First-principles data

Formula	Space group	System	Theory	Remark	Result	lab value
Os	P63/mmc	gap: HSE06	Meep, on r²SCAN	-	mask's difference in best focus between two pitches 12.2 nm; contrast of the mask's dense lines 91.0 %	-
Sr2PtZn3	Cm	-	DFT (r2SCAN)	-	density 6.63 g/cm³; energy above competing phases 25 meV/atom; cohesive energy 2.77 eV/atom; states at Fermi level 0.57 per eV per atom	-
Tm3Pd4Ge4	Immm	-	DFT (r2SCAN)	-	volume 18 Å³/atom	volume = 18.25 Å³/atom (diffraction)
PrCu2Sn2 (105) surface	I4/mmm	-	r²SCAN+rVV10	-	work function 3.6 eV	-
CdTe	P63mc	(11-21) surface	DFT (r2SCAN)	-	surface energy 0.3 J/m2	-
BaIn2Sb4	Pnma	-	derived from AMSET without the carriers' screening of phonons (r²SCAN's bands fitted to HSE06's, with spin-orbit coupling), and from the phonons' Boltzmann equation (r²SCAN+rVV10)	-	peak figure of merit with holes at 600 K for the lattice scaled from 300 K 0.423	-
Li2HgSnSe4	I-42m	-	G0W0 from r²SCAN, with spin-orbit coupling where it matters, at 300 K	-	density-of-states mass of the holes by G0W0 0.90 mₑ	-
Hf2GeSi	Amm2	-	r²SCAN, from the optical spectrum	-	plasma energy of the free electrons 3.50 eV	-
MgPt8	I4/mmm	(411) surface	DFT (r2SCAN)	-	work function 5.3 eV	-
cubic K3AlF6	-	-	r²SCAN+rVV10	-	energy of formation -3.5 eV/atom	K3AlF6 (I41/a): formation enthalpy = -3330 kJ/mol (298 K, thermochemical tables)
CaYCuAs2 (11-20) surface	P63mc	-	DFT (r2SCAN)	-	surface energy 1.0 J/m2	-
HgIn4P4S	I-4	temperature: 900, bands: hse06, carriers: holes, doping: 19	AMSET without the carriers' screening of phonons (r²SCAN's bands fitted to HSE06's, with spin-orbit coupling)	-	Seebeck coefficient with 10¹⁹ holes per cm³ at 900 K by AMSET 518 μV/K; peak power factor with holes at 900 K by AMSET 32.5 μW/(cm K²); peak power factor with holes at 900 K by AMSET along the best axis 35.3 μW/(cm K²); ratio of the best axis's peak power factor with holes at 900 K by AMSET to the worst axis's at that doping 1.1; peak figure of merit with holes at 900 K for an assumed lattice 1.53	-
SrRh2B2	Fddd	-	DFT (r2SCAN)	-	bulk modulus 152 GPa	-
NbMo7	Fm-3m	-	G0W0 from r²SCAN	-	lifetime of electrons at 2 eV by G0W0 5.5 fs; inelastic mean free path of electrons at 2 eV by G0W0 3.2 nm; inelastic mean free path of electrons at 5 eV by G0W0 0.8 nm; lifetime of holes at 2 eV by G0W0 3.8 fs; inelastic mean free path of holes at 2 eV by G0W0 2.0 nm	-
Fe13Rh3	P4/mmm	(112) surface	DFT (r2SCAN)	-	surface energy 2.6 J/m2	-
Gd2W4O15	P21/c	-	DFT (r2SCAN)	-	calculated least direct gap 4.42 eV	-
Cd2ZrO4	P4322	-	an optimally tuned hybrid (PBE-based, with a spin-orbit correction)	-	calculated excess of the least direct gap over the band gap, by the optimally tuned hybrid 0.00 eV	-
ScNiCu	Pnma	start: r²SCAN	G0W0 from r²SCAN	-	lifetime of electrons at 2 eV by G0W0 5.6 fs; inelastic mean free path of electrons at 2 eV by G0W0 1.1 nm; lifetime of holes at 2 eV by G0W0 5.6 fs; inelastic mean free path of holes at 2 eV by G0W0 0.5 nm; inelastic mean free path of electrons at 5 eV by G0W0 0.348 nm	-
LaSiTe3	P21/c	temperature: 60	Boltzmann equation in r²SCAN	-	mean lattice thermal conductivity at 60 K by the Boltzmann equation in r2SCAN 4.16 W/(m K); lattice thermal conductivity in its worst direction at 60 K by the Boltzmann equation in r2SCAN 3.51 W/(m K); ratio of the best direction's lattice thermal conductivity to the worst's at 60 K by the Boltzmann equation in r2SCAN 1.39; mean width of the phonons, as a share of their frequency, at 60 K by the Boltzmann equation in r2SCAN 0.37 %; share of the lattice thermal conductivity that is tunnelling between modes at 60 K by the Boltzmann equation in r2SCAN 1.26 %	-
MnV2O5	Cmcm	-	DFT (r2SCAN)	without scattering by spins	lattice thermal conductivity along a at 300 K by the Boltzmann equation in r2SCAN 9.23 W/(m K); lattice thermal conductivity along b at 300 K by the Boltzmann equation in r2SCAN 9.39 W/(m K); lattice thermal conductivity along c at 300 K by the Boltzmann equation in r2SCAN 9.80 W/(m K); mean lattice thermal conductivity with one isotope of each element at 300 K by the Boltzmann equation in r2SCAN 9.48 W/(m K); lattice thermal conductivity in its best direction at 300 K by the Boltzmann equation in r2SCAN 9.80 W/(m K)	-
Li2SrAg2	P4/mmm	-	DFT (r2SCAN)	-	shear modulus 13 GPa; Young's modulus 35 GPa	-
Sc2Zr5O13	R3	-	r²SCAN, for one domain at 0 K	-	size of the longitudinal piezoelectric coefficient d along c 9.8 pC/N	-
Tb(SH)S	P21/m	-	DFT (r2SCAN)	-	electron-phonon coupling λ with 0.05 holes per atom in r2SCAN 0.31; logarithmic mean energy of the phonons that couple with 0.05 holes per atom in r2SCAN 13.9 meV; superconducting temperature by anisotropic theory with 0.05 holes per atom in r2SCAN 0.1 K; superconducting temperature with 0.05 holes per atom in r2SCAN 0.0 K	-
trigonal Te	P3121	-	strained cells' levels (r²SCAN, without spin-orbit coupling)	-	electrons' deformation potential 1.2 eV	-